Computed values

chalcostibite CuSbS$_2$, at a pressure of 4.5 GPa
functional: r2SCAN
volume: 19.5 Å³ per atom
experiment: CuSbS2 (Pnma) at ambient pressure: volume = 20.69 Å³/atom (diffraction)